{"formula": "In₃Al₃As₂Sb₄", "sg": "No. 156", "xc": "PBEsol", "formation energy [eV/atom]": -0.13}
{"formula": "Sc2InAlGaN5", "sg": "Cm", "xc": "PBEsol", "formation energy [eV/atom]": -1.00}
{"formula": "ordered Ga₀.₂Sc₀.₄In₀.₄N", "sg": "No. 12", "xc": "PBEsol", "formation energy [eV/atom]": -0.76}
{"formula": "Ba2InO3Cl", "sg": "P4/nmm", "xc": "WC", "remark": "doubtful: it includes the strain energy of another functional's geometry", "formation energy [eV/atom]": -2.50}
{"formula": "RuNi₈ intermetallic", "sg": "No. 139", "xc": "LDA", "remark": "doubtful: it includes the strain energy of another functional's geometry", "formation energy [eV/atom]": 0.08}
{"formula": "AlB2-type NbB2", "sg": "P6/mmm", "xc": "r2SCAN", "formation energy [eV/atom]": -0.76, "expt.": "formation enthalpy -181 kJ/mol (298 K, direct synthesis calorimetry)"}
{"formula": "TiCu2Pt", "sg": "P4mm", "xc": "PBEsol", "formation energy [eV/atom]": -0.31}
{"formula": "CrCo₃ intermetallic", "sg": "No. 221", "xc": "r2SCAN", "formation energy [eV/atom]": 0.20}